Calculated properties

cubic S2Ti [#227] by DFT-HSE06 -> calculated band gap Eg 0.25 eV [experimental value: S2Ti (P-3m1): band gap 0.3 eV (give or take 0.1, an indirect gap, at an unstated temperature, by angle-resolved photoemission, on a nearly stoichiometric sample)]
monoclinic Ga2Te3 [#9] by DFT-HSE06 -> calculated band gap Eg 1.45 eV [experimental value: Ga2Te3 (F-43m): band gap 1.1 eV (298 K)]
K4CaBi2 [R-3m] by DFT-HSE06 -> calculated band gap Eg 0.44 eV
TlGaNH [P3m1] by HSE06+D3 -> calculated band gap Eg 0.00 eV
SrTiCl6 [P-1] by DFT-HSE06 -> calculated band gap Eg 3.54 eV
AgAl2PSe2 [I-4m2] by r²SCAN+rVV10 -> calculated band gap Eg 1.70 eV
CaPd2Be2 [I4/mmm] by DFT-r2SCAN -> calculated band gap Eg 0.00 eV
tetragonal Cl5Cs2InZn [#140] by DFT-HSE06 -> calculated band gap Eg 4.60 eV